Computed values

Ta5Ru [Cmmm, No. 65] (+4.5% shear strain between [010] and [100]) was studied in revTPSS, where its electronic density of states near the Fermi level (within about 0.2 eV) equals 0.744 states/eV per atom.
Ni2Ge [P-62m] was studied in r2SCAN meta-GGA, where its electronic density of states near the Fermi level (within about 0.2 eV) equals 0.313 states/eV per atom.
Within DFT (PBEsol), Cr4Mn2CAs [P-3m1] is found to have an electronic density of states near the Fermi level (within about 0.2 eV) of 1.053 states/eV per atom, a modulus of rigidity (Hill average) of 51.08 GPa, a Young's modulus E in the Hill approximation of 141.9 GPa, a stiffness matrix element C11 of 278.8 GPa, a stiffness matrix element C12 of 160.3 GPa and a stiffness matrix element C13 of 163.3 GPa.
CoPd5 [R32, No. 155] was studied in DFT (PBEsol), where its electronic density of states near the Fermi level (within about 0.2 eV) equals 1.356 states/eV per atom, its spin polarization near the Fermi level equals -65.82 % and its largest single-site spin moment (m_max) equals 2.160 μB.
FeB [Cmcm, No. 63] was studied in DFT (PBEsol), where its electronic density of states near the Fermi level (within about 0.2 eV) equals 0.816 states/eV per atom, its average vF equals 2.460 10⁵ m/s, its spin polarization near the Fermi level equals -55.79 %, its largest single-site spin moment (m_max) equals 1.177 μB, its magnetocrystalline anisotropy per atom (positive favours an easy axis over an easy plane) equals 0.029 meV atom⁻¹ and its volumetric magnetocrystalline anisotropy Kmc (positive for easy axis, negative for easy plane) equals 0.601 MJ/m³. As measured, FeB (Pnma) has an ordered moment of 1.1 μB (for Fe, 4 K, magnetisation) and a magnetic anisotropy constant of 0.4 MJ/m³ (an effective constant for the orthorhombic crystal, at room temperature).
Within HSEsol, AgAl4 [R-3m, No. 166] is found to have an electronic density of states near the Fermi level (within about 0.2 eV) of 0.252 states/eV per atom.
Within PBEsol+SOC, VRh7 [P-6m2, No. 187] is found to have an electronic density of states near the Fermi level (within about 0.2 eV) of 1.177 states/eV per atom.
BaCaNb2O6 [P4/mmm, No. 123] was studied in MS2, where its electronic density of states near the Fermi level (within about 0.2 eV) equals 0.253 states/eV per atom.
Within DFT (PBEsol), infinite-layer CaFeO2 [P4/mmm, No. 123] (at 4 GPa) (remark: doubtful) is found to have an electronic density of states near the Fermi level (within about 0.2 eV) of 0.443 states/eV per atom and an average vF of 3.866 10⁵ m/s.
TiP-type HfAs (+3% biaxial strain in the (0001) plane, other dimensions held) was studied in DFT (PBEsol), where its electronic density of states near the Fermi level (within about 0.2 eV) equals 0.314 states/eV per atom, its strain energy Es equals 28.90 meV atom⁻¹ and its mean in-plane normal stress in the tension-positive convention equals 7.617 GPa.
Within TM, Ni3P2 [P-4m2, No. 115] (+3% uniaxial strain along [100]) is found to have an electronic density of states near the Fermi level (within about 0.2 eV) of 0.760 states/eV per atom.
CaLaN [P4/nmm] (on the lattice of BaLaN) was studied in SCAN, where its electronic density of states near the Fermi level (within about 0.2 eV) equals 0.510 states/eV per atom.
SbBTe [R-3m, No. 166] was studied in rVV10, where its electronic density of states near the Fermi level (within about 0.2 eV) equals 0.489 states/eV per atom.
LaSi2 [I41/amd, No. 141] (on the lattice of CmSi2) was studied in HSE06 hybrid DFT (remark: doubtful: it relaxed to a cell whose proportions differ from the given one's by over 8%), where its electronic density of states near the Fermi level (within about 0.2 eV) equals 0.335 states/eV per atom.
Within rMS-RPBEl, YCu2Sn2 [P4/nmm, No. 129] is found to have an electronic density of states near the Fermi level (within about 0.2 eV) of 0.312 states/eV per atom.
Ni3Sn4 [C2/m] (-3.6% uniaxial strain along [100]) was studied in r2SCAN meta-GGA (remark: doubtful: the average over energy may be far from the value at the Fermi level itself, and can even change the other way), where its electronic density of states near the Fermi level (within about 0.2 eV) equals 0.388 states/eV per atom.